rev-vdW-DF2 run on trigonal Zr2SeTe3 (space group P3m1, #156) finished: enthalpy of formation = -0.89 eV atom⁻¹
DFT (PBEsol) run on trigonal Cu2ZnSiO4 (space group P-3m1, #164) finished: cell volume per atom = 10.6 Å3/atom
DFT (PBEsol) run on orthorhombic Sb2O3 (space group Pccn, #56), +1% biaxial strain in the (010) plane, other dimensions held finished: m_e* = 0.54 mₑ
revPBE+D3(BJ) run on monoclinic Cu2PbO2 (space group C2/c, #15), -1.5% biaxial strain in the (001) plane finished: m_e* = 0.42 mₑ
DFT (PBEsol) run on orthorhombic SnSi11 (space group C222, #21), -0.8% biaxial strain in the (001) plane (remark: doubtful) finished: strain energy = 1.715 meV/atom
DFT (PBE) run on tetragonal Sr2HfTiO6 (space group P4/mmm, #123), -1.5% biaxial strain in the (001) plane finished: strain energy = 7.516 meV/atom, mean biaxial stress (tension positive) = -6.016 GPa
RPBE run on trigonal VTaCN (space group P3m1, #156) finished: DOS within ~0.2 eV of E_F = 0.662 states/eV per atom, average Fermi velocity = 2.876 10⁵ m/s
MACE-MPA-0 (machine-learned potential) run on orthorhombic TiRuIr2O8 (space group Pmmm, #47) finished: B_0 = 223 GPa
HSE06 hybrid DFT run on orthorhombic TaSbO5 (space group Cmmm, #65) finished: theoretical band gap = 2.25 eV
DFT (PBE) run on orthorhombic FeMnPtNi (space group Pmmm, #47) finished: DOS within ~0.4 eV of E_F = 0.874 states/eV per atom, maximum local spin moment = 3.112 μ_B
HSE03 run on orthorhombic In2AlAs3 (space group Imm2, #44) finished: theoretical smallest direct gap = 0.993 eV
PBE+D3(BJ) run on LiTi3S6 (space group P-3m1) finished: enthalpy of formation = -1.50 eV atom⁻¹
DFT (PBE) run on orthorhombic KLiTa2O6 (space group Cmmm, #65) finished: B_0 = 144 GPa
MACE-MPA-0 (machine-learned potential) run on Ti3MoN2 (space group Imm2), -2% biaxial strain in the (100) plane finished: cell volume per atom = 12.2 Å3/atom
DFT (PBE) run on FeB-type YNi, +2.25% biaxial strain in the (100) plane finished: DOS within ~0.2 eV of E_F = 0.761 states/eV per atom
PET-OMAD-S (machine-learned potential) run on Cu3Au-type Pt3Sn, -1.5% biaxial strain in the (110) plane finished: strain energy = 5.960 meV/atom, mean biaxial stress (tension positive) = -3.806 GPa
DFT-LDA run on monoclinic Sn3GeO8 (space group C2/m, #12), +4.5% biaxial strain in the (010) plane finished: m_e* = 0.15 mₑ
PET-OMat-S (machine-learned potential) run on orthorhombic HfV3Si8 (space group Amm2, #38), -0.75% uniaxial strain along [001] finished: strain energy = 0.408 meV/atom, uniaxial stress (tension positive) = -1.263 GPa
DFT (PBE) run on orthorhombic SnGe3Si2N8 (space group Imm2, #44), -2% biaxial strain in the (001) plane finished: theoretical smallest direct gap = 2.521 eV
DFT (PBE) run on TiVO3 (space group R-3), +2% biaxial strain in the (0001) plane, other dimensions held (remark: not the ground state) finished: magnetization M = 0.30 Bohr magnetons per atom
DFT (PBEsol) run on cubic Ru3HgC (space group Pm-3m, #221), -3% uniaxial strain along [110] (remark: doubtful) finished: magnetization M = 0.00 Bohr magnetons per atom
DFT-LDA run on delta-HfN finished: elastic stiffness c44 = 127.2 GPa, Poisson's ratio from the Hill-averaged bulk and shear moduli = 0.259, longitudinal wave speed c_L in a polycrystal = 6.176 km s⁻¹, S-wave velocity of the polycrystalline material = 3.523 km s⁻¹, Debye characteristic temperature from elastic data = 522.3 K [experiment: C44 150 GPa (rock salt), Poisson's ratio 0.25 (cubic), Debye temperature 421 K (B1, calorimetric, computed per mole of metal atoms only, low-temperature specific heat)]
DFT (PBEsol) run on tetragonal BaMn2P2 (space group I4/mmm, #139) finished: DOS within ~0.2 eV of E_F = 0.638 states/eV per atom, spin polarization P close to the Fermi level = -38.31 %, maximum local spin moment = 1.442 μ_B, intraband plasma frequency ω_p (isotropic average) = 3.027 eV, ω_p (basal plane) = 3.440 eV, ħω_p,c = 1.954 eV [experiment: BaMn2P2 (ThCr2Si2-type tetragonal, I4/mmm): ordered moment 4.2 μB (powder, for Mn, neutron diffraction)]
PET-OMAD-S+D3(BJ) (machine-learned potential) run on trigonal InGaSe2 (space group P-3m1, #164) finished: cell volume per atom = 25.2 Å3/atom